{"compound": "cubic Pb1 Sn3 Te4", "space_group": "No. 221", "system": "phosphorus atom occupying a tellurium lattice site (P_{Te}) (next to 6 Sn), 1/16 substitution", "method": "DFT-PBE", "lattice constant a [Å]": 6.401, "mean distance from the doped site to its 6 nearest neighbours [Å]": 2.939, "change in volume per atom [%]": -2.591}
{"compound": "InAlPAs", "space_group": "Pm", "system": "Sn substituting for As (site 2 of 3), 1 in 6", "method": "DFT-PBE", "lattice constant a [Å]": 5.892, "lattice constant b [Å]": 4.123, "lattice constant c [Å]": 12.50, "mean distance from the doped site to its 4 nearest neighbours [Å]": 2.717, "change in volume per atom [%]": 2.093}
{"compound": "FeSi-type OsSi", "space_group": "P213", "experiment": "a = 4.729 Å, density = 13.71 g/cm³ (FeSi type)", "method": "DFT-PBEsol", "lattice constant a [Å]": 4.743, "density [g/cm³]": 13.59, "mean distance to the nearest neighbour [Å]": 2.376, "shortest distance between two atoms [Å]": 2.376}
{"compound": "rhombohedral Hf3 N4 Zr1", "space_group": "No. 166", "method": "DFT-PBEsol", "lattice constant a [Å]": 3.188, "lattice constant c [Å]": 31.29, "density [g/cm³]": 12.35, "mean distance to the nearest neighbour [Å]": 2.244, "shortest distance between two atoms [Å]": 2.226}
{"compound": "Co2FeAl", "space_group": "Fm-3m", "experiment": "a = 5.73 Å (bulk)", "method": "DFT-PBEsol", "lattice constant a [Å]": 5.624}
{"compound": "MgCdTe2", "space_group": "P3m1", "method": "DFT-PBEsol", "lattice constant a [Å]": 4.576, "lattice constant c [Å]": 7.462}
{"compound": "orthorhombic Cd1 O6 Sn5", "space_group": "No. 25", "system": "bismuth atom occupying a tin lattice site (Bi_{Sn}) (site 2 of 3), 1/10 substitution", "method": "DFT-PBE", "lattice constant a [Å]": 3.877, "lattice constant b [Å]": 11.61, "lattice constant c [Å]": 4.879, "mean distance from the doped site to its 4 nearest neighbours [Å]": 2.250, "change in volume per atom [%]": -1.969}
{"compound": "tetragonal Si7 Sn3", "space_group": "No. 119", "method": "DFT (r2SCAN)", "lattice constant a [Å]": 4.057, "lattice constant c [Å]": 29.14}
{"compound": "AgI", "space_group": "F-43m", "experiment": "a = 6.473 Å (sphalerite, 298 K)", "method": "DFT (r2SCAN)", "lattice constant a [Å]": 6.577}
{"compound": "trigonal Cd3 S2 Se1", "space_group": "No. 156", "method": "DFT (r2SCAN)", "lattice constant a [Å]": 4.214, "lattice constant c [Å]": 10.34}
{"compound": "orthorhombic O5 Ta2", "space_group": "No. 65", "system": "titanium atom occupying a tantalum lattice site (Ti_{Ta}), (001)-oriented, in-plane biaxial strain of +0.8%, 1 of 12 sites doped", "method": "DFT-PBEsol", "lattice constant a [Å]": 3.870, "lattice constant b [Å]": 13.11, "lattice constant c [Å]": 3.849, "mean distance from the doped site to its 6 nearest neighbours [Å]": 2.002, "change in volume per atom [%]": -0.203}
{"compound": "CdInAlO4", "space_group": "R3m", "system": "Cl substituting for O (site 2 of 4), under +1.5% of biaxial strain in the (0001) plane (on the ordered crystal's own axes), 25% Cl", "method": "DFT-PBEsol", "lattice constant a [Å]": 3.370, "lattice constant c [Å]": 31.77, "mean distance from the doped site to its nearest neighbour [Å]": 2.528, "change in volume per atom [%]": 19.26}
{"compound": "cubic H6 Na2 Pt1", "space_group": "No. 225", "experiment": "a = 7.34 Å", "method": "DFT (r2SCAN)", "lattice constant a [Å]": 7.246}
{"compound": "hexagonal Mo1 S4 Ti1", "space_group": "No. 187", "system": "phosphorus atom occupying a sulfur lattice site (P_{S}) (next to 3 Mo), 1/16 substitution", "method": "r2SCAN+D3(BJ)", "lattice constant a [Å]": 3.259, "lattice constant c [Å]": 11.96, "mean distance from the doped site to its 3 nearest neighbours [Å]": 2.412, "change in volume per atom [%]": -0.572}
{"compound": "hexagonal Hg1 S2 Zn1", "space_group": "No. 186", "method": "DFT-PBEsol", "lattice constant a [Å]": 3.945, "lattice constant c [Å]": 13.14}
{"compound": "Mo1 S1 Te1", "system": "nanosheet", "method": "DFT-PBEsol", "lattice constant a [Å]": 3.310, "height between the outermost atoms [Å]": 3.366}
{"compound": "rhombohedral Mg1 O6 Si2 Zn1", "space_group": "No. 146", "method": "DFT-PBE", "lattice constant a [Å]": 4.794, "lattice constant c [Å]": 13.87, "density [g/cm³]": 4.366, "mean distance to the nearest neighbour [Å]": 1.832, "mean distance from Si to its 6 nearest neighbours [Å]": 1.813}
{"compound": "rhombohedral Ga1 In1 O3", "space_group": "No. 161", "system": "tin atom occupying an indium lattice site (Sn_{In}), 1/8 substitution", "method": "DFT-PBEsol", "lattice constant a [Å]": 5.283, "lattice constant c [Å]": 13.88, "mean distance from the doped site to its 6 nearest neighbours [Å]": 2.119, "change in volume per atom [%]": 1.078}
{"compound": "monoclinic Pt1 S4 Sn1", "space_group": "No. 10", "method": "PBE+D3(BJ)", "lattice constant a [Å]": 5.317, "lattice constant b [Å]": 3.628, "lattice constant c [Å]": 6.249}
{"compound": "trigonal S2 Se2 Ti1 Zr1", "space_group": "No. 164", "method": "PBE+D3(BJ)", "lattice constant a [Å]": 3.562, "lattice constant c [Å]": 11.61}
{"compound": "wurtzite ZnO", "space_group": "No. 186", "experiment": "a = 3.249, c = 5.204 Å (wurtzite), density = 5.606 g/cm³ (bulk)", "method": "DFT-PBEsol", "lattice constant a [Å]": 3.231, "lattice constant c [Å]": 5.216, "density [g/cm³]": 5.730, "mean distance to the nearest neighbour [Å]": 1.970, "shortest distance between two atoms [Å]": 1.970}
{"compound": "orthorhombic Hf1 O8 Ti1 Zr2", "space_group": "No. 21", "method": "DFT-PBEsol", "lattice constant a [Å]": 5.558, "lattice constant b [Å]": 10.39, "lattice constant c [Å]": 5.565}
{"compound": "trigonal Mg1 O2 Zn1", "space_group": "No. 156", "method": "DFT-PBEsol", "lattice constant a [Å]": 3.230, "lattice constant c [Å]": 15.78}
{"compound": "orthorhombic Nb1 O5 Ta1", "space_group": "No. 71", "system": "hafnium atom occupying a niobium lattice site (Hf_{Nb}), 1/4 substitution", "method": "DFT-PBE", "lattice constant a [Å]": 3.883, "lattice constant b [Å]": 7.800, "lattice constant c [Å]": 13.24, "mean distance from the doped site to its 5 nearest neighbours [Å]": 2.054, "change in volume per atom [%]": 1.566}
{"compound": "tetragonal Br1 Hg1 I1", "space_group": "No. 115", "system": "tellurium atom occupying a bromine lattice site (Te_{Br}), 12.5% Te substitution", "method": "PBE+D3(BJ)", "lattice constant a [Å]": 4.341, "lattice constant c [Å]": 11.63, "mean distance from the doped site to its 2 nearest neighbours [Å]": 2.719, "change in volume per atom [%]": -0.079}
{"compound": "rock-salt NbC", "space_group": "No. 225", "system": "tin atom occupying a niobium lattice site (Sn_{Nb}), 6.25% Sn substitution", "method": "DFT-PBE", "lattice constant a [Å]": 4.502, "mean distance from the doped site to its 6 nearest neighbours [Å]": 2.277, "change in volume per atom [%]": 1.275}
{"compound": "orthorhombic Ge1 Pd1 Pt1 Si1", "space_group": "No. 31", "method": "DFT-PBEsol", "lattice constant a [Å]": 3.579, "lattice constant b [Å]": 5.685, "lattice constant c [Å]": 6.057, "density [g/cm³]": 10.84, "mean distance to the nearest neighbour [Å]": 2.450, "shortest distance between two atoms [Å]": 2.421}
{"compound": "Zr2CSn MAX phase", "space_group": "P63/mmc", "system": "B substituting for C, 1 in 8", "method": "DFT (r2SCAN)", "lattice constant a [Å]": 3.390, "lattice constant c [Å]": 14.66, "mean distance from the doped site to its 6 nearest neighbours [Å]": 2.352, "change in volume per atom [%]": 0.885}
{"compound": "monoclinic S1 Se1 Sn1", "space_group": "No. 12", "system": "niobium atom occupying a tin lattice site (Nb_{Sn}) (next to 2 S and 4 Se), 12.5% Nb substitution", "method": "PBE+D3(BJ)", "lattice constant a [Å]": 13.34, "lattice constant b [Å]": 3.754, "lattice constant c [Å]": 6.469, "mean distance from the doped site to its 6 nearest neighbours [Å]": 2.571, "change in volume per atom [%]": -1.388}
{"compound": "W4MoN5", "space_group": "P-6m2", "system": "C substituting for N (site 1 of 3), 1 in 20", "method": "DFT (r2SCAN)", "lattice constant a [Å]": 2.866, "lattice constant c [Å]": 14.43, "mean distance from the doped site to its 6 nearest neighbours [Å]": 2.180, "change in volume per atom [%]": 0.264}
{"compound": "triclinic K2 Mo1 O4", "space_group": "No. 2", "system": "strontium atom occupying a potassium lattice site (Sr_{K}) (site 2 of 2), 1/8 substitution", "method": "DFT (r2SCAN)", "lattice constant a [Å]": 6.119, "lattice constant b [Å]": 6.990, "lattice constant c [Å]": 7.371, "mean distance from the doped site to its 6 nearest neighbours [Å]": 2.574, "change in volume per atom [%]": -0.895}
{"compound": "cubic In", "space_group": "No. 225", "method": "DFT-PBEsol", "lattice constant a [Å]": 4.669}